Formula; Space group; Case; expt.; Theory; Result
Ce3 Hf1 O8; C2/m, #12; -; -; MACE-MPA-0+D3(BJ) (machine-learned potential); volume per atom 13 A^3/atom
Be1 Ge1 S3; R3m, #160; under biaxial strain of -2.4% in the (0001) plane; -; PET-MAD-S 1.6+D3(BJ) (machine-learned potential); "energy difference ΔE with respect to the unstrained lattice 18.08 meV atom⁻¹; average in-plane stress (tensile positive) -6.632 GPa"
Al3 As4 In4 P3; R3m, #160; under biaxial strain of +0.5% in the (0001) plane; -; PBEsol; "direction-averaged hole mass m_h (harmonic mean) 0.142 m_0; energy difference ΔE with respect to the unstrained lattice 0.520 meV atom⁻¹; average in-plane stress (tensile positive) 0.693 GPa"
Cd1 S1 Se1 Zn1; Pmm2, #25; +1.2% uniaxial deformation along [010]; Cd0.5Zn0.5S0.5Se0.5 (wurtzite, P63mc): band gap 2.43 eV (film, 300 K, optical transmission); r2SCAN; calculated E_gap 1.5 eV
monoclinic Nb6C5; -; under biaxial strain of +4.5% in the (010) plane; -; optB88-vdW; near-Fermi-level density of states (DOS, window half-width ≈ 0.4 eV) 0.356 states/eV per atom
Au7 Zn1; P2/m, #10; +1.5% uniaxial deformation along [010]; -; MACE-MPA-0 (machine-learned potential); volume per atom 18 A^3/atom
Pb2 S1 Se1; R-3m, #166; -; PbS0.5Se0.5 (alloy, Fm-3m): band gap 0.33 eV (300 K); GW (G₀W₀@PBE); calculated E_gap 0.6 eV
Ag3 Au2 In5 Sn2; Cm, #8; under biaxial strain of +1% in the (001) plane; -; PBEsol; volume per atom 22 A^3/atom
AlB2-type TiB2; P6/mmm, #191; -; -; PBE; ρλ figure of merit for c-axis transport 27.44 10⁻¹⁶ Ω m²
Fe1 Mn1 Ni2; Pmmm, #47; at the lattice parameters of MnFePt2; -; PBEsol; magnetic moment per atom 0.0 μB per atom
C1 Nb2 Si1; Pmmn, #59; at the lattice parameters of Hf2CSi; -; PBE; near-Fermi-level density of states (DOS, window half-width ≈ 0.2 eV) 0.559 states/eV per atom
Bi2 Se1; I41/amd, #141; -; -; PET-MAD-S 1.6 (machine-learned potential); volume per atom 32 A^3/atom
LuSc3Ga2Al2O12; R3; +1.2% uniaxial strain along [0001]; -; PBE; average transverse strain -0.216 %
Li2NbBiO6; R3; +2.4% biaxial strain in the (0001) plane; -; PBEsol; volume per atom 12 A^3/atom
beta-pyrochlore CsOs2O6; -; +2% uniaxial deformation along [001]; -; PBE; "density 7.386 g cm⁻³; average nearest-neighbour interatomic distance 2.073 Å; minimum distance from Cs to its nearest neighbors 3.186 Å; largest Cs–ligand distance in the first coordination shell 3.267 Å; average transverse strain -0.534 %"
Cd3Sn2MgO6; P4mm; -; -; rVV10; ΔH_f -1.2 eV/atom